We ran PBE on MgAuSn in No. 62 and found that its volume is 22.2 A^3/atom. Experiment gives MgAuSn (F-43m) a volume of 21.95 Å³/atom (diffraction). When Sc₅Pt₂ in No. 15 is calculated with r2SCAN, the volume is 21.8 A^3/atom. When Pd₃Sb in No. 225 is calculated with r2SCAN, the volume is 16.4 A^3/atom. When TiNiSb in No. 216 is calculated with r2SCAN, the volume is 17.2 A^3/atom. Experimentally, it has a volume of 16.92 Å³/atom (diffraction). When Li₆UO₆ in No. 166 is calculated with r2SCAN, the volume is 11.4 A^3/atom. Experimentally, Li6UO6 (R-3m) has a volume of 11.35 Å³/atom (diffraction). When Al₃CrO₄(OH)₄ in No. 160 is calculated with r2SCAN+rVV10, the volume is 8.0 A^3/atom. When Ag4AlO2 in R-3m is calculated with r2SCAN, the volume is 13.7 A^3/atom. We ran r2SCAN on CrB-type SrSi in Cmcm and found that its volume is 27.7 A^3/atom. Measurements on it find a volume of 27.64 Å³/atom (diffraction). We ran r2SCAN on SmHfN2Cl in P3m1 and found that its volume is 18.0 A^3/atom. When CsRbPtP₂ in No. 63 is calculated with r2SCAN+rVV10, the volume is 30.0 A^3/atom. We ran r2SCAN+rVV10 on Zr2GeTe2 in R-3m and found that its volume is 26.0 A^3/atom. We ran r2SCAN on Y₂CF in No. 164 and found that its volume is 18.1 A^3/atom. When BaInPbH in No. 160 is calculated with r2SCAN+rVV10, the volume is 28.0 A^3/atom. We ran r2SCAN on Ra₂AuTl in No. 38 and found that its volume is 40.3 A^3/atom. When NaGeSbO5 in C2/c is calculated with HSE06, the volume is 12.4 A^3/atom. In the lab, it shows a volume of 12.21 Å³/atom (diffraction). We ran vdW-DF3-opt2 on SnAsTe in No. 164 and found that its volume is 28.6 A^3/atom. When K2BaSnS4 in Cm is calculated with r2SCAN+rVV10, the volume is 27.6 A^3/atom. We ran r2SCAN on Nb₃C₂S₂ in No. 166 and found that its volume is 15.1 A^3/atom. We ran r2SCAN on MoTcZn in No. 129 (no spin) and found that its volume is 14.6 A^3/atom. When MgZnO2 in I41/amd is calculated with r2SCAN, the volume is 9.5 A^3/atom. When ZrNb2AsTe3 in P21/m is calculated with r2SCAN+rVV10, the volume is 25.7 A^3/atom. When RbNa₃Hg₂ in No. 191 is calculated with r2SCAN, the volume is 34.4 A^3/atom. We ran r2SCAN+rVV10 on Ba₂AcSbO₆ in No. 148 and found that its volume is 16.6 A^3/atom. When Ag2PbHgCl6 in R3 is calculated with r2SCAN+rVV10, the volume is 25.7 A^3/atom.